Computed values

| compound | symmetry | method | remark | ΔH$_{f}$ [eV/atom] | experiment |
|---|---|---|---|---|---|
| Zr2Ti2Fe2As3 | P1 | DFT-r2SCAN | - | -0.7 | - |
| CoPdSi2 | P4mm | MACE-MPA-0 (machine-learned potential) | - | -0.4 | - |
| MgZrNi | P-62m | SevenNet-l3i5 (machine-learned potential) | doubtful: it relaxed to a cell whose proportions differ from the given one's by over 8% | -0.3 | - |
| Na$_{3}$MoO$_{4}$ | I$\bar{4}$2m, tetragonal | DFT-r2SCAN | - | -2.0 | - |
| AuAsS$_{4}$ | C2/c, monoclinic | SevenNet-l3i5 (machine-learned potential) | - | 0.1 | - |
| Zr3TaGe2 | P-3m1 | PET-OMat-S (machine-learned potential) | - | -0.5 | - |
| NiCrSb$_{2}$ | P6$_{3}$/mmc, hexagonal | DFT-HSE06 | not the ground state | -0.1 | - |
| Nb3VPt8 | Immm | AM05 | doubtful: it includes the strain energy of another functional's geometry | -0.6 | - |
| HfTiO4 | Cmmm | DFT-PBEsol | - | -3.4 | HfTiO4 (orthorhombic alpha-PbO2 type, disordered, Pbcn): formation enthalpy -2034 kJ/mol (powder, 298 K, oxide-melt solution calorimetry with tabulated oxide enthalpies) |
| CsCd$_{4}$Bi$_{3}$ | P4/mmm, tetragonal | DFT-HSE06 | doubtful: it includes the strain energy of another functional's geometry | -0.2 | - |
| ordered Mg$_{0.5}$Zn$_{0.5}$TaPt$_{2}$ | R$\bar{3}$m, rhombohedral | DFT-r2SCAN | - | -0.6 | - |
| Mg$_{2}$ScBiO$_{6}$ | R3, rhombohedral | MS0 | - | -2.5 | - |